{"compound": "NaFeO2", "space_group": "No. 12", "system": "ε_[001] = +1%, uniaxial", "method": "r2SCAN", "largest spin moment on one atom [μB]": 4.072, "lab value": "unstrained NaFeO2 (β, Pna21): ordered moment 4.2 μB (for Fe, 290 K)"}
{"compound": "Ag3PS3", "space_group": "No. 161", "method": "r2SCAN", "formation energy [eV/atom]": -0.17}
{"compound": "Cu2GaAlO4", "space_group": "No. 164", "method": "PBEsol", "electron effective mass [m_e]": 0.54}
{"compound": "PbO", "space_group": "Fm-3m", "method": "PBE", "formation energy [eV/atom]": -1.06, "lab value": "PbO (litharge, P4/nmm): formation enthalpy -219 kJ/mol (298 K)"}
{"compound": "Sc2Mg", "space_group": "No. 194", "system": "with the lattice vectors of Sc2Al", "method": "r2SCAN", "density of states within about 0.2 eV of the Fermi level [states/eV per atom]": 1.136}
{"compound": "BiTaO4", "space_group": "No. 36", "system": "ε_[100] = +0.75%, uniaxial", "method": "SevenNet-l3i5+D3(BJ) (machine-learned potential)", "energy relative to the unstrained cell [meV/atom]": 0.825, "uniaxial stress, positive in tension [GPa]": 2.537}
{"compound": "Al4P2AsSb", "space_group": "Pmm2", "system": "+1% uniaxial strain along [010]", "method": "SevenNet-l3i5 (machine-learned potential)", "lowest optical phonon at the zone centre (negative if imaginary) [cm⁻¹]": 76.74}
{"compound": "Ga4PAs2Sb", "space_group": "No. 1", "system": "ordered, space group P1, 60% unlike pairs", "method": "PBEsol", "formation energy [eV/atom]": -0.25}
{"compound": "RbAlSiO4", "space_group": "No. 173", "system": "with the lattice vectors of KAlSiO4", "method": "r2SCAN", "hole mass (harmonic mean over directions) [m_e]": 1.997}
{"compound": "CuAl4", "space_group": "No. 166", "method": "PBE", "density of states within about 0.2 eV of the Fermi level [states/eV per atom]": 0.374}
{"compound": "Ag2CuO3", "space_group": "C2/c", "system": "+4.5% uniaxial strain along [100]", "method": "PBEsol", "theoretical band gap [eV]": 0.00}
{"compound": "CaCH2O3Cl", "space_group": "C2/m", "system": "+2% biaxial strain in the (001) plane, other dimensions held", "method": "LAK", "theoretical band gap [eV]": 4.16}
{"compound": "Cu2InGaO4", "space_group": "No. 164", "method": "MACE-MPA-0+D3(BJ) (machine-learned potential)", "bulk modulus [GPa]": 132}
{"compound": "CsBrF6", "space_group": "No. 148", "system": "ε_[0001] = -1.5%, uniaxial", "method": "PBE0@PBE", "theoretical band gap [eV]": 6.14}
{"compound": "wurtzite HgSe", "method": "Stillinger-Weber (force field)", "elastic constant C44 [GPa]": 17.02, "Poisson's ratio (Hill average)": 0.337, "longitudinal speed of sound in a polycrystal [km/s]": 3.050, "transverse speed of sound in a polycrystal [km/s]": 1.511, "elastic Debye temperature [K]": 166.0, "lab value": "HgSe (F-43m): Poisson's ratio 0.361 (isotropic average of measured elastic constants); HgSe (zincblende, F-43m): Debye temperature 151 K (from elastic constants, low-temperature limit)"}
{"compound": "PtNi", "space_group": "R-3m", "method": "WC", "magnetic moment [μB/atom]": 0.49, "lab value": "Ni0.5Pt0.5 (alloy, Fm-3m): saturation moment per atom 0.22 μB (average moment per atom)"}
{"compound": "Zn2BiBr", "space_group": "No. 166", "method": "MACE-MPA-0 (machine-learned potential)", "remark": "doubtful: it relaxed to a cell whose proportions differ from the given one's by over 8%", "elastic constant C11 [GPa]": 42.97, "elastic constant C12 [GPa]": 45.04, "elastic constant C13 [GPa]": 33.61, "elastic constant C33 [GPa]": 53.87, "elastic constant C44 [GPa]": 1.22}
{"compound": "ScBN2", "space_group": "No. 187", "method": "vdW-DF", "formation energy [eV/atom]": -0.18}
{"compound": "Cs4Ge3S3", "space_group": "No. 42", "method": "r2SCAN", "formation energy [eV/atom]": -0.67}
{"compound": "Ga4ScAlN6", "space_group": "Cm", "method": "r2SCAN", "remark": "doubtful", "hole mass (harmonic mean over directions) [m_e]": 0.584}
{"compound": "InGaP2", "space_group": "No. 156", "system": "biaxial ε_∥ = +2.4%, (0001) plane", "method": "GW (G0W0 from LDA)", "theoretical smallest direct gap [eV]": 0.971, "lab value": "unstrained Ga0.5In0.5P (alloy, F-43m): band gap 1.9 eV (298 K, direct, random alloy (disordered Ga/In))"}
{"compound": "CuAl3", "space_group": "No. 123", "method": "EAM (force field)", "volume [Å³/atom]": 15.5}
{"compound": "PbBi5", "space_group": "P-62m", "system": "at 4.5 GPa", "method": "r2SCAN", "volume [Å³/atom]": 29.0}
{"compound": "DyTaO4", "space_group": "No. 13", "system": "-3% strain along [010], no Poisson relaxation", "method": "PBEsol", "remark": "not the ground state", "mean distance to the nearest neighbour [Å]": 1.975, "shortest distance from Ta to its first shell of neighbours [Å]": 1.872, "longest distance from Ta to its first shell of neighbours [Å]": 2.190}
{"compound": "IrAl5", "space_group": "No. 167", "system": "biaxial ε_∥ = +1.6%, (0001) plane", "method": "PET-OMat-S (machine-learned potential)", "energy relative to the unstrained cell [meV/atom]": 4.262, "mean in-plane stress, positive in tension [GPa]": 2.580}
{"compound": "TiS2", "space_group": "No. 164", "system": "with the lattice vectors of HfS2", "method": "PBE+D3(BJ)", "shear modulus (Hill average) [GPa]": 18.62, "Young's modulus (Hill average) [GPa]": 38.85, "elastic constant C11 [GPa]": 90.77, "elastic constant C12 [GPa]": 6.12, "elastic constant C13 [GPa]": -3.48}
{"compound": "HfTiGe2", "space_group": "No. 38", "system": "strained +1.5% in shear between [001] and [100]", "method": "PBEsol", "density of states within about 0.2 eV of the Fermi level [states/eV per atom]": 0.455, "mean Fermi velocity [10⁵ m/s]": 3.996, "energy relative to the unstrained cell [meV/atom]": 0.164, "shear stress [GPa]": 0.216}
{"compound": "Ni9Ga3C", "space_group": "No. 123", "method": "PBE", "lattice constant a [Å]": 3.720, "lattice constant c [Å]": 10.61, "density [g/cm³]": 8.481, "mean distance to the nearest neighbour [Å]": 2.246}
{"compound": "2H-WS2", "space_group": "No. 194", "method": "GFN1-xTB (tight binding)", "remark": "doubtful: it relaxed to a cell whose proportions differ from the given one's by over 8%", "volume [Å³/atom]": 17.1, "lab value": "volume 17.68 Å³/atom (diffraction)"}
{"compound": "Al2AsSb", "space_group": "No. 160", "system": "at 2 GPa", "method": "PBEsol", "lattice constant a [Å]": 4.145, "lattice constant c [Å]": 20.37, "density [g/cm³]": 4.119, "mean distance to the nearest neighbour [Å]": 2.494, "mean distance from the As site to its 4 nearest neighbours [Å]": 2.486}
{"compound": "Ta2O5", "space_group": "No. 55", "system": "biaxial ε_∥ = -1%, (001) plane", "method": "PBEsol", "remark": "without LO-TO splitting", "highest zone-center phonon [cm-1]": 1018}
{"compound": "K2Mn4O7", "space_group": "No. 162", "method": "PBE+U", "largest spin moment on one atom [μB]": 4.450}